formula; space group; method; remark; bulk modulus [GPa]; experimental value
ordered NbPtSe2.5Te1.5; P3m1; rVV10; -; 41; -
Sc5GeTe4; I4/m; PET-MAD-S 1.6 (machine-learned potential); -; 63; -
ZrSr2O2Te2; I4/mmm; DFT-LDA; -; 68; -
C24H15F6O8SbS8; P-1; rVV10; -; 19; -
MoN (molybdenum mononitride); Pm-3m; r2SCAN meta-GGA; -; 333; MoN (δ, hexagonal): bulk modulus = 345 GPa
TiTe2; Pa-3; rev-vdW-DF2; -; 69; TiTe2 (1T, CdI2-type trigonal, P-3m1): bulk modulus = 28.6 GPa (powder, high-pressure synchrotron XRD)
Pd4Co3Fe8Mn; P4mm; PET-OMat-S (machine-learned potential); -; 169; -
TiIr2; Cmcm; SevenNet-0 (machine-learned potential); doubtful: it relaxed to a cell whose proportions differ from the given one's by over 8%; 283; -